With MACE-MPA-0 (machine-learned potential), we obtain for rhombohedral Ag₂TaNbO₆ [R3] (remark: without LO-TO splitting) a highest optical phonon frequency at Γ of 868 cm-1. Calculations on orthorhombic Fe₂Co₃Ni₃ [Pmmm] with PET-OMat-S (machine-learned potential) (remark: without LO-TO splitting) yield a highest optical phonon frequency at Γ of 276 cm-1. With DFT (r2SCAN), we obtain for cubic SiGe₇ [P4̄3m] (+2% (110) biaxial strain, out-of-plane dimension fixed) (remark: without LO-TO splitting) a highest optical phonon frequency at Γ of 375 cm-1. Calculations on a two-dimensional crystal of Mo₂SSe₃ (uniaxial strain of +2% parallel to the shortest primitive vector) with Stillinger-Weber (force field) (remark: without LO-TO splitting) yield a highest optical phonon frequency at Γ of 469 cm-1. With PET-OMat-S (machine-learned potential), we obtain for tetragonal TiTaRuCo [P4mm] (remark: without LO-TO splitting) a highest optical phonon frequency at Γ of 282 cm-1. Calculations on tetragonal cerium(IV) oxide [P4₂/mnm] with DFT (PBEsol) (remark: without LO-TO splitting) yield a highest optical phonon frequency at Γ of 639 cm-1. In the lab, CeO2 (cubic fluorite, Fm-3m) shows a highest zone-centre phonon of 462 cm⁻¹ (powder, Raman spectroscopy). Calculations on tetragonal GeHfO₂S [P4/mmm] with SevenNet-0 (machine-learned potential) (remark: without LO-TO splitting) yield a highest optical phonon frequency at Γ of 539 cm-1. Calculations on orthorhombic Pd₃Cu₃Sn₂ [Pmm2] with SevenNet-l3i5 (machine-learned potential) (remark: without LO-TO splitting) yield a highest optical phonon frequency at Γ of 194 cm-1.